formula; space group; case; method; remark; result; observed
ThLa₂Te₃; Immm, orthorhombic; -; r2SCAN meta-GGA; -; "G 22 GPa; Young's modulus of elasticity 60 GPa"; -
ZnCa₄Si₃; Imm2, orthorhombic; -; r2SCAN meta-GGA; -; B0 51 GPa; -
CsCl-type HgLi; -; -; r2SCAN meta-GGA; -; net magnetization 0.00 μB per atom; -
Zn₃Zr; P6₃/mmc, hexagonal; -; r2SCAN meta-GGA; -; B0 112 GPa; -
double perovskite La₂LiSbO₆; -; -; r2SCAN meta-GGA; -; "EST (hole) 0.64 eV; self-trapped hole level depth 1.95 eV"; -
Cu3Ga7Al4(NH3)4Te2Se16; C2; -; HSE06 hybrid DFT; -; calculated min. direct gap 1.25 eV; -
ordered Ba₀.₅Ca₀.₅Pd₂Si₂; P4/nmm, tetragonal; -; r2SCAN meta-GGA; -; ΔHf -0.73 eV/atom; -
orpiment (arsenic(III) sulfide); -; P substituting for S; r2SCAN+rVV10, against HSE06's band edges; -; "donor ionisation energy (EC − ED) 1.58 eV; dopant acceptor ionisation energy from the valence-band edge 1.41 eV; trap depth of the deepest defect level, relative to the nearest band edge 1.31 eV"; -
RbCa2AsI2; P-3m1; -; HSE06 hybrid DFT; -; calculated min. direct gap 2.37 eV; -
Re₃W₂O₂N₈H₅; Cm, monoclinic; -; HSE06 hybrid DFT; -; calculated band gap 1.11 eV; -
Ba3Pd8Hg; R3m; (0001) surface, another cut; r2SCAN meta-GGA; -; surface energy per unit area 0.86 J m-2; -
ordered CsSe₀.₅S₀.₅; P2₁/c, monoclinic; H in an interstitial position; the study of a defect (r2SCAN+rVV10, against HSE06's band edges); -; "H⁺ interstitial formation energy at the valence band edge 0.13 eV; defect formation energy (DFE) with EF at the center of the band gap, under defect-favoring growth conditions 0.77 eV"; -
Hf2Co3Ga; P63/mmc; (10-12) surface; RPBE; -; RPBE adsorption energy of N -1.15 eV; -
Ag₅Cu; P4/mmm, tetragonal; -; r2SCAN meta-GGA; -; "crystal density 10.22 g cm⁻³; energy above the lowest-energy combination of other phases 44 meV per atom; cohesive energy 3.00 eV/atom; density of states at the Fermi energy 0.26 per eV per atom"; -
InNaTe₂; R3̄m, rhombohedral; -; HSE06 hybrid DFT; -; "calculated min. direct gap 0.87 eV; calculated electronic band gap Eg with SOC included 0.34 eV"; -
Bi2S3; R-3m; -; HSE06 with spin-orbit coupling; -; calculated band gap 0.85 eV; Bi2S3 (orthorhombic, Pnma): band gap 1.3 eV
SrThB₂O₆; Pmc2₁, orthorhombic; (110) facet, against: GaN; band alignment (HSE06, as a correction to r2SCAN); about 1.0 eV less on a face of like energy; HSE06 conduction band offset relative to GaN 3.84 eV; -
quicklime; P6₃/mmc, hexagonal; -; r2SCAN meta-GGA; -; "crystal density 3.38 g cm⁻³; energy above the lowest-energy combination of other phases 36 meV per atom; cohesive energy 5.64 eV/atom"; "CaO (cubic, Fm-3m): cohesive energy 5.5 eV per atom (atomization enthalpy at 298 K, thermochemical cycle); CaO (rock salt, Fm-3m): density 3.3453 g/cm³ (299 K, X-ray density)"
VSbO5; P-1; neutral O vacancy, O-rich; r2SCAN meta-GGA; -; energy of formation 2.69 eV; -
InGaSe3; P31c; -; r2SCAN+rVV10; -; net magnetization 0.00 μB per atom; -
CdSr₃LiAsS₃; R3m, rhombohedral; -; r2SCAN meta-GGA; -; cell volume per atom 25.4 Å³/atom; -
Nb₄O₅N₃; Pmm2, orthorhombic; -; r2SCAN meta-GGA; -; net magnetization 0.00 μB per atom; -
HfV4O6; Pnma; -; r2SCAN+U; -; cell volume per atom 10.9 Å³/atom; -
Mg5RhPd5Pb; Cmmm; -; r2SCAN meta-GGA; -; ΔHf -0.58 eV/atom; -
ZnBe4Se5; P21; (101) surface; r2SCAN+rVV10; -; surface energy per unit area 0.72 J m-2; -
GeMoSi2Te3O2F16; C2; -; r2SCAN+D4; -; ΔHf -2.55 eV/atom; -
Mo₃₁SiO₄₇N; P1, triclinic; -; r2SCAN+U; -; "crystal density 6.58 g cm⁻³; energy above the lowest-energy combination of other phases 23 meV per atom"; -
TlInB₂O₆; R3̄, rhombohedral; -; r2SCAN+rVV10; -; net magnetization 0.00 μB per atom; -
Zn₃Pd₄Ti; P2₁/m, monoclinic; -; r2SCAN meta-GGA; -; B0 164 GPa; -
Mg5Zn4O9; Cmc21; -; r2SCAN meta-GGA; -; net magnetization 0.00 μB per atom; -
Y16PtSi11; P-4; -; r2SCAN meta-GGA; -; ΔHf -0.83 eV/atom; -
HfCu₃LiTe₄; P4̄3m, cubic; -; DD-r2SCANH with spin-orbit coupling; -; energy by which the lowest direct gap exceeds the band gap with the DD-r2SCANH functional 0.26 eV; -